First-principles data

1. YInO3 [Pnma]: DFT (PBEsol) average volume per atom 12.8 A^3/atom [measured: YInO3 (P63cm): volume 13.86 Å³/atom (diffraction)]
2. cubic ScRuNiAl [No. 216]: GAM average volume per atom 14.5 A^3/atom
3. Cd4HgS5 [R3m]: PET-OMat-S (machine-learned potential) average volume per atom 26.3 A^3/atom
4. hexagonal LuCuSi [No. 186]: PET-MAD-S 1.6 (machine-learned potential) (remark: doubtful) average volume per atom 17.4 A^3/atom [measured: LuCuSi (P63/mmc): volume 17.33 Å³/atom (diffraction)]